DFT results

According to r²SCAN, Ca2Ru3O8 (space group C2/m) has a volume of 13 Å3/atom. At the r²SCAN level, the palladium thallium selenide Pd3Tl2Se2 (space group R-3m) shows a volume of 21 Å3/atom. At the r2SCAN+rVV10 level, the tungsten selenide WSe2 (space group P-6m2) shows a volume of 21 Å3/atom. In experiments on WSe2 (P63/mmc), the volume is 20.26 Å³/atom (diffraction). According to r²SCAN, Ru2O2F3 (space group C2/c) has a volume of 11 Å3/atom. At the r2SCAN+U level, BiNiO3 (space group R3) shows a volume of 12 Å3/atom. At the r2SCAN+rVV10 level, the manganese vanadium sulfide Mn2VS6 (space group C2/m) shows a volume of 18 Å3/atom. According to r2SCAN+U, the tungsten molybdenum fluoride WMoF6 (space group R-3) has a volume of 14 Å3/atom. According to r²SCAN, Cd4ZnS5 (space group R3m) has a volume of 24 Å3/atom. At the r²SCAN level, Sr3Cu2Sc2O5Se2 (space group I4/mmm) shows a volume of 16 Å3/atom. At the r2SCAN+U level, Sm2CoMnO6 (space group P21/c) shows a volume of 11 Å3/atom. According to r²SCAN, Ba2GaHP4O14 (space group P-1) has a volume of 13 Å3/atom. When it is measured, the volume is 12.57 Å³/atom (295 K, diffraction). At the r²SCAN level, AgB4O6F (space group C2) shows a volume of 12 Å3/atom. According to r²SCAN, Sr3SiO5 (space group I4/mcm) has a volume of 14 Å3/atom. In experiments on Sr3SiO5 (P4/ncc), the volume is 14.32 Å³/atom (diffraction). At the r²SCAN level, the calcium niobium oxide CaNb3O8 (space group Cm) shows a volume of 14 Å3/atom. According to r2SCAN+U, Ca3CoMnO6 (space group C2/c) has a volume of 12 Å3/atom. As measured, Ca3CoMnO6 (R-3c) has a volume of 11.58 Å³/atom (diffraction). According to r²SCAN, Ca2VO4Cl (space group Pbcm) has a volume of 15 Å3/atom. Experimentally, Ca2VO4Cl (Pbcm) has a volume of 15.56 Å³/atom (diffraction).